| Crystal | Symmetry | Case | Functional | Remark | Result | experiment |
|---|---|---|---|---|---|---|
| Bi2Sb4Se6Te3 | - | S-on-Se substitution (next to 3 Sb) in a sheet, 1/12 substitution | HSE06@PBE | - | calculated widest gap in the density of states around EF 1.290 eV; calculated energy separation between the highest filled and lowest empty states 1.290 eV | - |
| Zn2MgO3 | Cmc21, no. 36 | Ni-on-Zn substitution (site 2 of 2), 1/8 substitution | DFT-HSE06 | doubtful | calculated widest gap in the density of states around EF 2.576 eV | Zn2MgO3 (alloy, P63mc): band gap = 3.99 eV (film, optical transmission) |
| PtHfS4 | C2/m, no. 12 | - | rev-vdW-DF2 | - | calculated widest gap in the density of states around EF 0.551 eV; calculated energy separation between the highest filled and lowest empty states 0.551 eV | - |
| YScGaN3 | P3m1 | C substituting for N (next to 3 Ga and 3 Y), under -3% of biaxial strain in the (0001) plane, 1 in 12 | DFT-PBE | doubtful: the moment doesn't fit the electron count, so bands are partly filled on this k-mesh | calculated widest gap in the density of states around EF 0.385 eV; calculated energy separation between the highest filled and lowest empty states 0.000 eV | - |
| GaCd2CuS4 | I-42m, no. 121 | - | vdW-DF-cx | - | calculated widest gap in the density of states around EF 0.857 eV; calculated energy separation between the highest filled and lowest empty states 0.857 eV | - |
| Zn2TeSe | P-4m2 | - | PBE+D4 | - | calculated widest gap in the density of states around EF 0.858 eV; calculated energy separation between the highest filled and lowest empty states 0.858 eV | ZnSe0.5Te0.5 (alloy, F-43m): band gap = 2.3 eV |
| ZrHf3Se8 | P2/m, no. 10 | - | DFT-r2SCAN | - | calculated widest gap in the density of states around EF 0.474 eV; calculated energy separation between the highest filled and lowest empty states 0.474 eV | - |
| In4Ga3AlN8 | P-4 | - | HSE06@PBE | - | calculated widest gap in the density of states around EF 1.458 eV; calculated energy separation between the highest filled and lowest empty states 1.458 eV | - |
| GeHf3O8 | C2 | neutral O vacancy (site 4 of 4), 24-atom cell | DFT-HSE06 | - | calculated widest gap in the density of states around EF 4.865 eV; calculated energy separation between the highest filled and lowest empty states 4.865 eV | - |
| CuPt-ordered GaAlAs2 | R3m | - | HSE06+D3(BJ) | - | calculated widest gap in the density of states around EF 1.829 eV; calculated energy separation between the highest filled and lowest empty states 1.829 eV | - |
| ZrNBr (zirconium nitride bromide) | - | C-on-N substitution in a sheet, 1/8 substitution | DFT (LDA) | - | calculated widest gap in the density of states around EF 1.523 eV; calculated energy separation between the highest filled and lowest empty states 0.000 eV | - |
| hexagonal GST | - | Si-on-Sb substitution, 1/8 substitution | rVV10 | - | calculated widest gap in the density of states around EF 0.282 eV; calculated energy separation between the highest filled and lowest empty states 0.000 eV | undoped Ge2Sb2Te5 (hexagonal, P-3m1): optical gap = 0.5 eV |